Simulation summary

* Cr2(SO4)3 (chromium(III) sulphate) in R-3, No. 148: optB88-vdW calculated smallest direct band-gap energy Eg,dir 1.97 eV
* CrAs (chromium monoarsenide) in Pnma, No. 62: optB86b-vdW elastic constant C33 164 GPa, elastic constant C44 53.5 GPa, elastic constant C66 121 GPa
* EuB6 in Pm-3m: PBEsol, Reuss's bound at 300 K, on the crystal relaxed again in that bulk modulus B 152 GPa [measured: bulk modulus = 139 GPa (powder, 295 K, synchrotron X-ray diffraction to 30 GPa in neon)]
* fcc elemental lead: vdW-DF-cx elastic constant C33 55.9 GPa, elastic constant C44 21.0 GPa, elastic constant C66 21.0 GPa [measured: C44 = 14.9 GPa (fcc, single crystal, 298 K)]
* Sr(NO3)2 (strontium dinitrate) in Pa-3, No. 205: HSE formation energy -1.09 eV/atom [measured: formation enthalpy = -967 kJ/mol, or -1.11 eV/atom]
* rock-salt CrN in Fm-3m: rVV10 bulk modulus B 243 GPa [measured: bulk modulus = 257 GPa (powder, 300 K, synchrotron X-ray diffraction in a large-volume press)]
* C15 CsBi2: r²SCAN0 a-axis length 9.743 angstrom [measured: a = 9.76 Å (C15 Cu2Mg type)]
* WCl4 (tungsten(IV) chloride) in C2/m, No. 12: optB86b-vdW net magnetic moment μ 0.00 μB per atom
* Ba3ThSe7 in Imm2, No. 44, on the r2SCAN+rVV10 structure: r²SCAN+rVV10's gap plus its shift to 300 K, by r²SCAN's harmonic phonons, and in part a learned potential's expansion of a structure that it relaxed and DFT didn't calculated E_gap 0.86 eV
* CaZn2 in Imma, No. 74: r²SCAN+D3 average volume per atom 20.1 Å^3/atom
* Na2ZnGe2S6 in Cc: r²SCAN calculated smallest direct band-gap energy Eg,dir 2.73 eV [measured: band gap = 3.25 eV]
* RbBi2 in Fd-3m, No. 227: HSEsol average volume per atom 35.9 Å^3/atom
* t-tellurium: vdW-DF2 a-axis length 4.865 angstrom, unit cell dimension c 6.052 angstrom [measured: a = 4.457, c = 5.927 Å (hexagonal)]
* Heusler Ru2MnGe: vdW-DF3-opt2 formation energy -0.23 eV/atom
* Fe7C3 in Pnma, No. 62: B3LYP, Reuss's bound, as under hydrostatic pressure (remark: it relaxed far from the starting structure) bulk modulus B 142 GPa [measured: Fe7C3 (hexagonal, ferromagnetic, P63mc): bulk modulus = 186 GPa (300 K, powder XRD in diamond-anvil cell)]
* La2O2Te (lanthanum oxytelluride) in I4/mmm, No. 139: r²SCANh calculated smallest direct band-gap energy Eg,dir 3.19 eV
* hexagonal close-packed elemental magnesium: RPBE (remark: without LO-TO splitting) maximum zone-center phonon frequency (no LO-TO splitting) 243 1/cm [measured: highest zone-centre phonon = 7.23 THz, or 241 cm⁻¹ (hcp, 290 K, Γ3+ mode, from force-constant fit to measured phonon data)]
* cementite (Fe3C) in Pnma: PBE0 average volume per atom 10.1 Å^3/atom [measured: volume = 9.70 Å³/atom (340 K, diffraction)]
* CdSb (cadmium monoantimonide) in Pbca, No. 61: MACE-MPA-0 (a learned potential that was trained on PBE), at its own relaxed structure and not DFT's average volume per atom 30.3 Å^3/atom [measured: volume = 28.46 Å³/atom (diffraction)]
* TaCl3 (tantalum(III) chloride) in C2/m, No. 12: BEEF-vdW average volume per atom 25.2 Å^3/atom [measured: TaCl3 (Fd-3m): volume = 41.17 Å³/atom (diffraction)]
* orthorhombic lead dibromide: GGA-PBE formation energy -0.94 eV/atom [measured: formation enthalpy = -278.7 kJ/mol (orthorhombic, 298 K)]
* HgIn2Te4 in I-42m, No. 121: r²SCAN cohesive energy (Ec) 2.46 eV/atom
* Co3O4 (tricobalt tetraoxide) in Fd-3m, No. 227: HSEsol (remark: without LO-TO splitting) maximum zone-center phonon frequency (no LO-TO splitting) 757 1/cm [measured: highest zone-centre phonon = 690 cm⁻¹ (roughly, at room temperature, by Raman scattering, on a polycrystal)]
* Ta2AlC MAX phase in P63/mmc: vdW-DF2 elastic constant C33 296 GPa, elastic constant C44 135 GPa, elastic constant C66 94.8 GPa
* Mg3Al2Si3O12 in Ia-3d, No. 230: vdW-DF-cx aggregate shear modulus 89.4 GPa, isotropic modulus of elasticity E 227 GPa, isotropic Poisson's ratio 0.271, elastic constant C11 286 GPa, elastic constant C12 105 GPa, elastic constant C13 105 GPa [measured: shear modulus = 89.6 GPa (pyrope), Poisson's ratio = 0.27 (pyrope, 298 K), C11 = 296 GPa (pyrope, single crystal, 298 K, adiabatic), C12 = 111.1 GPa (single crystal, Brillouin spectroscopy)]
* TiCoSn in F-43m, No. 216: BEEF-vdW m_spin(Ti) 0.31 Bohr magnetons, m_spin(Co) 0.36 Bohr magnetons
* CaC2-type LuC2 in I4/mmm: r²SCAN formation energy -0.30 eV/atom [measured: formation enthalpy = -117 kJ/mol, or -0.404 eV/atom (298 K)]
* thiospinel CuRh2S4: PBE+D3 average volume per atom 16.6 Å^3/atom [measured: volume = 16.76 Å³/atom (diffraction)]
* orthorhombic neodymium gallium oxide: optB86b-vdW formation energy -2.83 eV/atom
* BaSrTi2O6 in Fm-3m: r²SCAN+D3 average volume per atom 12.2 Å^3/atom
* NaH in Fm-3m: r²SCAN0 a-axis length 4.783 angstrom [measured: a = 4.88 Å (rock salt, X-ray diffraction)]
* InCl3 (indium trichloride) in C2/m, No. 12: PET-OMat (a learned potential that was trained on PBE), at its own relaxed structure and not DFT's formation energy -1.11 eV/atom [measured: formation enthalpy = -128.5 kcal/mol, or -1.393 eV/atom (298 K)]